Calculated properties

We ran DFT-PBE on fluorite TiO2 and found that its volume per atom is 9 Å3/atom. Experimentally, TiO2 (P42/mnm) has a volume of 10.41 Å³/atom (diffraction).
When CaZrIr6Si4 [P6/mmm] is calculated with PET-OMat-S (machine-learned potential), the volume per atom is 16 Å3/atom.
We ran SevenNet-l3i5 (machine-learned potential) on RuSTe [Cm] (+1% biaxial strain in the (001) plane) and found that its volume per atom is 21 Å3/atom.
When LiOsO3 [R-3c] is calculated with DFT-PBEsol, the volume per atom is 10 Å3/atom.
When Nb2O5 [Pmmn] (+2.4% biaxial strain in the (001) plane) is calculated with DFT-PBE, the volume per atom is 15 Å3/atom. In the lab, unstrained Nb2O5 (C2/c) shows a volume of 11.91 Å³/atom (diffraction).
When Hg11Ga4P4Cl16 [C2/m] (-1% uniaxial strain along [001]) is calculated with DFT (LDA), the volume per atom is 27 Å3/atom. As measured, unstrained Hg11Ga4P4Cl16 (C2/m) has a volume of 29.07 Å³/atom (293 K, diffraction).
We ran GFN1-xTB (tight binding) on GeSi4C5 [Imm2] and found that its volume per atom is 11 Å3/atom.
When dhcp Al [P63/mmc] (at 3 GPa) is calculated with DFT-r2SCAN, the volume per atom is 15 Å3/atom. Measurements on Al (Fm-3m) at ambient pressure find a volume of 16.41 Å³/atom (diffraction).
We ran DFT (LDA) on RuIr5 [C2/m] (-1.2% uniaxial strain along [001]) and found that its volume per atom is 14 Å3/atom.
When Al3GaN4 [Pm-3m] (at 16 GPa) is calculated with SCAN, the volume per atom is 8 Å3/atom.
We ran DFT-PBEsol on rutile IrO2 (at 4 GPa) and found that its volume per atom is 10 Å3/atom. Experiment gives IrO2 (P42/mnm) at ambient pressure a volume of 10.68 Å³/atom (diffraction).
When CsKGe2Br6 [Pm] (-3% uniaxial strain along [100]) is calculated with DFT-PBEsol, the volume per atom is 34 Å3/atom.
We ran PET-OMAD-S (machine-learned potential) on TaNbN2 [Imm2] (-1% biaxial strain in the (100) plane) and found that its volume per atom is 11 Å3/atom.
When BaSrZrSnO6 [P4/mmm] is calculated with MACE-MPA-0 (machine-learned potential), the volume per atom is 15 Å3/atom.
We ran LAK on W2GeSiO8 [C2/m] and found that its volume per atom is 10 Å3/atom.
We ran rVV10 on BP [R-3m] and found that its volume per atom is 12 Å3/atom. In the lab, BP (F-43m) shows a volume of 11.68 Å³/atom (diffraction).
We ran PBE+rVV10L on B2 WMo [Pm-3m] (+1.5% biaxial strain in the (001) plane) and found that its volume per atom is 16 Å3/atom.
When spinel LiTi2S4 is calculated with MACE-MPA-0 (machine-learned potential), the volume per atom is 19 Å3/atom.
We ran WC on antifluorite Mg2Sn [Fm-3m] (at 4 GPa) and found that its volume per atom is 24 Å3/atom. In experiments on Mg2Sn (Fm-3m) at ambient pressure, the volume is 25.73 Å³/atom (diffraction).
When 24R-SiC is calculated with PET-MAD-S 1.6 (machine-learned potential), the volume per atom is 10 Å3/atom. In the lab, SiC (R3m) shows a volume of 10.37 Å³/atom (24-layer polytype, diffraction).
When Na2VMoO4 [C2/m] is calculated with DFT-PBEsol (remark: doubtful), the volume per atom is 10 Å3/atom.
When Pb2Si3C5 [Cm] is calculated with PET-OMat-S (machine-learned potential), the volume per atom is 13 Å3/atom.
We ran PET-OMat-S+D3(BJ) (machine-learned potential) on HfTiS4 [P-3m1] (-1% biaxial strain in the (0001) plane) and found that its volume per atom is 20 Å3/atom.
We ran PET-OMat-S (machine-learned potential) on Au [Fm-3m] and found that its volume per atom is 18 Å3/atom. Measurements on it find a volume of 16.88 Å³/atom (293 K, diffraction).